{"formula": "Ba4Al6O12S", "sg": "I-43m", "xc": "mBJ", "mean electron effective mass [m_e]": 0.52}
{"formula": "Al4AsN2Sb", "sg": "Pmm2, #25", "case": "ε_biax = -2% in the (100) plane", "xc": "r2SCAN+SOC", "density of states within about 0.2 eV of the Fermi level [states/eV per atom]": 0.229}
{"formula": "orthorhombic Ni3Ta", "xc": "r2SCAN", "lattice constant a [Å]": 4.211, "lattice constant b [Å]": 5.063, "lattice constant c [Å]": 4.509, "density [g/cm³]": 12.33, "mean distance to the nearest neighbour [Å]": 2.505, "shortest distance from Ni to its first shell of neighbours [Å]": 2.494, "experiment": "a = 4.24, b = 5.1, c = 4.52 Å (diffraction, on the paper's own axes)"}
{"formula": "CoMn3", "sg": "P4/nmm, #129", "xc": "PBEsol", "remark": "doubtful", "density [g/cm³]": 9.037, "mean distance to the nearest neighbour [Å]": 2.417, "lattice constant a [Å]": 2.437, "lattice constant c [Å]": 13.85, "mean distance from the Mn site to its 12 nearest neighbours [Å]": 2.443}
{"formula": "Nb2S5", "sg": "Pmma", "xc": "MACE-MPA-0 (machine-learned potential)", "formation energy [eV/atom]": -0.54}
{"formula": "Ag2HgSe2SnTe2", "sg": "C2, #5", "xc": "r2SCANh", "computed band gap [eV]": 0.41}
{"formula": "Lu2CN2O2", "sg": "P-3m1", "xc": "PBEsol", "computed smallest direct gap [eV]": 3.759}
{"formula": "AlAuCdTe3", "sg": "Cm, #8", "xc": "r2SCAN", "volume [Å³/atom]": 31.8}
{"formula": "Hg6Mg2Sr", "sg": "Immm, #71", "case": "ε_biax = +1.2% in the (001) plane", "xc": "optB88-vdW", "density of states within about 0.2 eV of the Fermi level [states/eV per atom]": 0.333}
{"formula": "WMo3CrC5", "sg": "Amm2", "xc": "PBEsol", "formation energy [eV/atom]": -0.17}
{"formula": "Pt2SSe5Zr", "sg": "P3m1, #156", "xc": "MN12-SX", "computed band gap [eV]": 0.63}
{"formula": "H4MgTl2", "sg": "I4/mmm, #139", "xc": "AM05", "formation energy [eV/atom]": 0.16}
{"formula": "Ir2NbO8V", "sg": "Cmm2, #35", "xc": "PET-OMat-S (machine-learned potential)", "volume [Å³/atom]": 11.2}
{"formula": "TaCo2", "sg": "Fd-3m", "case": "at 6 GPa", "xc": "HSE06", "net magnetic moment [μB/atom]": 0.70}
{"formula": "AsBi2PSc4", "sg": "P2/m, #10", "case": "under biaxial strain of -3% in the (010) plane, other dimensions fixed", "xc": "MACE-MPA-0 (machine-learned potential)", "energy relative to the unstrained cell [meV/atom]": 25.64, "mean in-plane stress, positive in tension [GPa]": -6.396}
{"formula": "As2BaO6", "sg": "C2/c, #15", "case": "[001] axis strained uniaxially by -1.5%", "xc": "PBEsol", "hole mass (harmonic mean over directions) [m_e]": 1.750, "energy relative to the unstrained cell [meV/atom]": 1.378, "uniaxial stress, positive in tension [GPa]": -1.941}
{"formula": "AlCuMg2Se4", "sg": "I-42m, #121", "xc": "PBEsol", "formation energy [eV/atom]": -0.89}
{"formula": "Ag2F3", "sg": "R-3c", "case": "started as R-3c", "xc": "SCAN", "density of states within about 0.2 eV of the Fermi level [states/eV per atom]": 0.422}
{"formula": "Cu4MoRh", "sg": "F-43m, #216", "xc": "r2SCAN", "volume [Å³/atom]": 12.4}
{"formula": "K2PRb", "sg": "Fm-3m, #225", "xc": "SevenNet-l3i5 (machine-learned potential)", "volume [Å³/atom]": 33.5}
{"formula": "Fe4N3", "sg": "I4/mmm, #139", "xc": "PBEsol", "net magnetic moment [μB/atom]": 1.09}
{"formula": "Al7Ti", "sg": "Fm-3m, #225", "xc": "r2SCAN", "density of states within about 0.2 eV of the Fermi level [states/eV per atom]": 0.605}
{"formula": "Mn2CoSi", "sg": "F-43m", "case": "on the lattice of Mn2CoZn", "xc": "PBEsol+SOC", "remark": "doubtful", "density of states within about 0.2 eV of the Fermi level [states/eV per atom]": 0.866, "largest spin moment on one atom [μB]": 3.053, "largest orbital moment on one atom, in size [μB]": 0.046}
{"formula": "O6PtSb2Sr", "sg": "R3, #146", "xc": "r2SCAN", "remark": "doubtful: it relaxed to a cell whose proportions differ from the given one's by over 8%", "computed smallest direct gap [eV]": 1.936}
{"formula": "VCu3", "sg": "P4/mmm", "xc": "HSE06", "volume [Å³/atom]": 12.2}
{"formula": "CoNbSi4Ti2", "sg": "Pmmm, #47", "xc": "MACE-MPA-0 (machine-learned potential)", "remark": "doubtful: it relaxed to a cell whose proportions differ from the given one's by over 8%; without LO-TO splitting", "highest zone-center phonon frequency [cm-1]": 416}
{"formula": "Al2Cd2S4Se", "sg": "P-3m1, #164", "xc": "r2SCAN+D3(BJ)", "lattice constant a [Å]": 3.792, "lattice constant c [Å]": 15.61, "density [g/cm³]": 4.151, "mean distance to the nearest neighbour [Å]": 2.377}
{"formula": "AlFeGe", "sg": "Pnma, #62", "xc": "r2SCAN", "volume [Å³/atom]": 13.1}
{"formula": "C5FeO5", "sg": "C2/c, #15", "case": "at 1.5 gigapascals", "xc": "rVV10", "volume [Å³/atom]": 13.8, "experiment": "C5FeO5 (C2/c) at ambient pressure: volume = 16.01 Å³/atom (diffraction)"}
{"formula": "In4LaRh2Y", "sg": "C2/m, #12", "xc": "optPBE-vdW", "computed band gap [eV]": 0.00}
{"formula": "ScNb3C2P2", "sg": "P3m1", "case": "+1% uniaxial strain along [1-100], other dimensions held", "xc": "HSE06", "computed band gap [eV]": 0.00}
{"formula": "C2Ta", "sg": "P6/mmm, #191", "xc": "HSE06", "remark": "doubtful: it includes the strain energy of another functional's geometry", "formation energy [eV/atom]": 1.47}